At the HSEsol level, BaSrHg$_{2}$O$_{4}$ (space group R$\bar{3}$m) shows a theoretical direct gap E$_{g}$^dir of 4.01 eV, a D$_{calc}$ of 6.72 g/cm^3 and an E$_{compound}$ − E$_{competing}$ phases of 14 meV/atom.

According to DFT-HSE06, Na$_{2}$Li$_{3}$(N$_{3}$)$_{5}$ (space group C2/m) has a theoretical direct gap E$_{g}$^dir of 5.43 eV.

According to DFT-HSE06, KCuS (space group Pnma) has a theoretical direct gap E$_{g}$^dir of 2.62 eV.

At the DFT-HSE06 level, Rb$_{2}$NbClF$_{6}$ (space group Fmm2) shows a theoretical direct gap E$_{g}$^dir of 5.00 eV.

At the DFT-HSE06 level, chalcopyrite TlAgS$_{2}$ shows a theoretical direct gap E$_{g}$^dir of 0.51 eV, a D$_{calc}$ of 6.06 g/cm^3 and an E$_{compound}$ − E$_{competing}$ phases of -17 meV/atom.

At the DFT-HSE06 level, CaMnO2 (space group R-3m) shows a theoretical direct gap E$_{g}$^dir of 4.23 eV and a D$_{calc}$ of 4.31 g/cm^3.

At the r²SCAN+rVV10 level, TlFeSbBr$_{6}$ (space group P$\bar{1}$) shows a theoretical direct gap E$_{g}$^dir of 0.73 eV.

At the DFT-HSE06 level, Na$_{2}$C$_{2}$O$_{5}$ (space group Imm2) shows a theoretical direct gap E$_{g}$^dir of 6.96 eV, a D$_{calc}$ of 2.17 g/cm^3 and an E$_{compound}$ − E$_{competing}$ phases of 7 meV/atom.

At the DFT-HSE06 level, K$_{2}$Li$_{2}$TiS$_{4}$ (space group I$\bar{4}$2m) shows a theoretical direct gap E$_{g}$^dir of 3.97 eV.

At the DFT-HSE06 level, Ra2LaTaO6 (space group C2/m) shows a theoretical direct gap E$_{g}$^dir of 5.06 eV and a D$_{calc}$ of 8.66 g/cm^3.

At the DFT-HSE06 level, LiBe(SO4)F (space group P-1) shows a theoretical direct gap E$_{g}$^dir of 8.55 eV and a D$_{calc}$ of 2.43 g/cm^3.

According to DFT-HSE06, Tl$_{2}$Ag$_{2}$ICl$_{3}$ (space group Fmm2) has a theoretical direct gap E$_{g}$^dir of 2.43 eV.

According to DFT-HSE06, cubic perovskite CsCdF3 (space group Pm-3m) has a theoretical direct gap E$_{g}$^dir of 6.58 eV, a D$_{calc}$ of 5.49 g/cm^3 and an E$_{compound}$ − E$_{competing}$ phases of -16 meV/atom. In the lab, it shows a density of 5.639 g/cm³ (perovskite (cubic), 298 K, X-ray).

According to r²SCAN+U, TaVO$_{5}$ (space group Pnma) has a theoretical direct gap E$_{g}$^dir of 2.60 eV.

At the DFT-HSE06 level, Li$_{2}$CaSnS$_{4}$ (space group I$\bar{4}$2m) shows a theoretical direct gap E$_{g}$^dir of 3.65 eV.

At the r²SCAN+rVV10 level, Sr$_{2}$Cu$_{3}$O$_{5}$ (space group Cmmm) shows a theoretical direct gap E$_{g}$^dir of 0.85 eV.

According to DFT-HSE06, Na$_{2}$HgMoF$_{4}$ (space group I4/mmm) has a theoretical direct gap E$_{g}$^dir of 1.78 eV and a D$_{calc}$ of 4.32 g/cm^3.

According to DFT-r2SCAN, wurtz-kesterite Ag$_{2}$FeSiS$_{4}$ has a theoretical direct gap E$_{g}$^dir of 0.91 eV.

At the DFT-HSE06 level, cubic cesium silver indium chloride shows a theoretical direct gap E$_{g}$^dir of 2.37 eV.

At the DFT-HSE06 level, Cs2HfO3 (space group Cmcm) shows a theoretical direct gap E$_{g}$^dir of 4.65 eV.

According to HSEsol, TlGeBr3 (space group Pm-3m) has a theoretical direct gap E$_{g}$^dir of 0.55 eV, a theoretical E$_{g}$ (with SOC) of 0.38 eV, a D$_{calc}$ of 5.45 g/cm^3 and an E$_{compound}$ − E$_{competing}$ phases of 45 meV/atom.

According to DFT-HSE06, cubic aluminium fluoride has a theoretical direct gap E$_{g}$^dir of 10.95 eV. Measurements on AlF3 (R-3c) find a band gap of 11.0 eV (approximate value).

According to DFT-HSE06, rhombohedral LaOF (space group R-3m) has a theoretical direct gap E$_{g}$^dir of 5.85 eV.

According to DFT-HSE06, InGeSe$_{3}$ (space group P$\bar{3}$1m) has a theoretical direct gap E$_{g}$^dir of 1.73 eV.

According to HSEsol, vacancy-ordered double perovskite Cs2PdBr6 (space group Fm-3m) has a theoretical direct gap E$_{g}$^dir of 1.70 eV, a D$_{calc}$ of 4.71 g/cm^3 and an E$_{compound}$ − E$_{competing}$ phases of -33 meV/atom.

According to DFT-HSE06, NiSnO2(OH)2 (space group P21) has a theoretical direct gap E$_{g}$^dir of 3.46 eV.

According to DFT-HSE06, As$_{2}$SeS (space group P2$_{1}$) has a theoretical direct gap E$_{g}$^dir of 1.38 eV.

According to r²SCAN+rVV10, ScInSe$_{3}$ (space group R3m) has a theoretical direct gap E$_{g}$^dir of 1.37 eV.

According to DFT-HSE06, BiSiTe$_{3}$ (space group R$\bar{3}$) has a theoretical direct gap E$_{g}$^dir of 1.24 eV. In experiments on it, the band gap is 0.25 eV (infrared absorption edge).

At the DFT-r2SCAN level, CaBiF$_{7}$ (space group P2$_{1}$) shows a theoretical direct gap E$_{g}$^dir of 1.58 eV.

At the r²SCAN+U level, Fe$_{8}$Si$_{3}$O$_{16}$ (space group Pm) shows a theoretical direct gap E$_{g}$^dir of 0.71 eV.

At the DFT-r2SCAN level, BeMnAl$_{2}$O$_{6}$ (space group P$\bar{1}$) shows a theoretical direct gap E$_{g}$^dir of 2.24 eV.